rock-salt YSb [Fm-3m] was studied in PBEsol, where its melting point equals 2209 K, its isotropic Poisson ratio (VRH) equals 0.259, its speed of sound (longitudinal, polycrystalline) equals 4.353 km s⁻¹, its shear sound speed (polycrystalline) equals 2.485 km s⁻¹, its Debye temperature from elastic constants equals 268.7 K and its average vF equals 7.388 10⁵ m/s. In experiments on it, the melting point is 2583 K (congruent melting).